Li<sub>2</sub>Au<sub>5</sub>(110) [C2/m], 8.0 Å thick by DFT-PBEsol -> work function 4.53 eV
WC-type NbN(11-20), 7.4 Å thick by DFT-r2SCAN -> work function 4.12 eV; vs measured: NbN (phase not stated): work function 3.92 eV
NbSe2 [P63/mmc], sheet, 5 layers by DFT-r2SCAN -> work function 5.76 eV; vs measured: NbSe2 (P63/mmc): work function 5.9 eV
Zr2CN [P4/mmm], (110) surface, 13.8 Å film by DFT-r2SCAN -> work function 2.89 eV
CoNiSe4 [P2/m], (110) surface, 8.7 Å film by DFT-PBEsol -> work function 4.87 eV
TiS<sub>2</sub>, neutral vacancy on the titanium sublattice (V<sub>Ti</sub>) in a sheet, supercell of 48 atoms by DFT-PBEsol -> work function 6.31 eV
lautite (CuAsS) [Pnma], (010) surface, 7.7 Å film by PBE+D3(BJ) -> work function 5.04 eV
YCI [C2/m], freestanding sheet, number of layers: 2 by PBE+D3(BJ) -> work function 4.36 eV